First-principles data

low-temperature monoclinic BaBiO3 (P2_1/c, monoclinic) by hybrid DFT (HSE06) => calculated smallest direct gap 1.586 eV
SrPdIrAl5 (Imm2) by DFT (PBEsol) => density of states within about 0.2 eV of the Fermi level 0.414 states/eV per atom, shear modulus (Hill average) 41.53 GPa, Young's modulus (Hill average) 106.7 GPa, Poisson's ratio (Hill average) 0.285, longitudinal speed of sound in a polycrystal 4.876 km/s, transverse speed of sound in a polycrystal 2.674 km/s
C12H10Cl2ZnN2O4 (P-1, triclinic) by rVV10 => energy of formation -0.48 eV per atom
Be2SnSiPAs3 (P1) by PET-OMat-S (machine-learned potential) => shear modulus (Hill average) 48.40 GPa, Young's modulus (Hill average) 117.8 GPa, Poisson's ratio (Hill average) 0.217, longitudinal speed of sound in a polycrystal 5.587 km/s, transverse speed of sound in a polycrystal 3.357 km/s, elastic Debye temperature 405.1 K
B2Ni3 (Immm, orthorhombic) by PET-OMat-S (machine-learned potential) => shear modulus (Hill average) 73.12 GPa, Young's modulus (Hill average) 199.4 GPa, Poisson's ratio (Hill average) 0.364, longitudinal speed of sound in a polycrystal 6.675 km/s, transverse speed of sound in a polycrystal 3.090 km/s, elastic Debye temperature 506.3 K
NiSi3TaTi (Amm2, orthorhombic) by BEEF-vdW => density of states within about 0.2 eV of the Fermi level 0.612 states/eV per atom
Se8SnTa2Zr (P2/m, monoclinic) by rev-vdW-DF2 => volume 24.4 Å³ per atom
Lu2SbO2 (I4/mmm) by MS-B86bl => calculated band gap 0.00 eV
TeZr (P-6m2, hexagonal), +2.4% uniaxial strain parallel to [11-20] by PET-OMAD-S (machine-learned potential) => volume 23.7 Å³ per atom [experiment: unstrained TeZr (P-6m2): volume 23.68 Å³/atom (diffraction)]
Mo5Ta2Ti (I4/mmm, tetragonal), +1.6% uniaxial strain parallel to [110] by EAM (force field) => volume 16.4 Å³ per atom
Cd2InLiSe4 (I-42m, tetragonal), ε_biax = +3% in the (001) plane, all other strains zero by hybrid DFT (HSE06) => calculated smallest direct gap 1.919 eV, hole mass (harmonic mean over directions) 0.440 m_e, energy relative to the unstrained cell 12.12 meV/atom, mean in-plane stress, positive in tension 2.236 GPa
Nb3Se8Zr (R-3m, rhombohedral), ε_biax = +2.4% in the (0001) plane, all other strains zero by hybrid DFT (HSE06) => calculated band gap 0.00 eV